formula & symmetry & case & functional & result & measured \\
\hline
Ni & Fm-3m & - & DFT (LDA) & density of states N(E) averaged over approximately E$_{F}$ ± 0.2 eV 1.653 states/eV per atom; mean Fermi velocity ⟨v$_{F}$⟩ 2.835 10⁵ m/s; spin polarization P close to the Fermi level -78.30 %; G$_{VRH}$ 111.8 GPa; E$_{Hill}$ 292.0 GPa; elastic stiffness constant C$_{11}$ 343.2 GPa & shear modulus = 80 GPa, Young's modulus = 214 GPa (fcc), C11 = 250.8 GPa (10 MHz pulse-echo) \\
WTiSi2 & Pmc21 & -1.5% uniaxial strain along [010] & DFT (r2SCAN) & density of states N(E) averaged over approximately E$_{F}$ ± 0.2 eV 0.662 states/eV per atom; E(ε) − E(0) 3.977 meV/atom; longitudinal stress in uniaxial tension (+) or compression (−) -5.818 GPa & - \\